DFT results

Q: What does PBE0 give for LuVNO in No. 123 (biaxially strained by +4.5% in the (001) plane)?
A: The net magnetic moment is 0.00 μB/atom.

Q: What does PBEsol give for CoCuO4 in No. 109 (at 8 GPa)?
A: The net magnetic moment is 0.28 μB/atom.

Task: estimate the HSE06 result for Cs3RbIr2Cl2Br10 in No. 25.
Answer: net magnetic moment 0.11 μB/atom

Task: estimate the r2SCAN result for CrPt3 in No. 194 (↑↑↓↓).
Answer: net magnetic moment 0.00 μB/atom
When Cr0.25Pt0.75 (Pm-3m) is measured, the saturation moment per atom is 0.63 μB (spontaneous magnetization).

Q: What does LDA (VWN) give for Mn3FeZn2Al2 in No. 69?
A: The net magnetic moment is 1.17 μB/atom.

Q: What does PBEsol give for 1:2 ordered perovskite Ba3CoNb2O9 (+4.5% [0001]/[11-20] shear strain)?
A: The net magnetic moment is 0.20 μB/atom.
In experiments on unstrained Ba3CoNb2O9 (P-3m1), the saturation moment per atom is 0.1 μB (powder, in a saturating field, 0.5 K, SQUID magnetometry).

Task: estimate the r2SCAN result for UPd2Si2 in No. 139.
Answer: net magnetic moment 0.00 μB/atom

Q: What does PBEsol give for PdCo2RhO6 in No. 146 (R3 configuration, 25% heteroatomic pairs)?
A: The net magnetic moment is 0.09 μB/atom.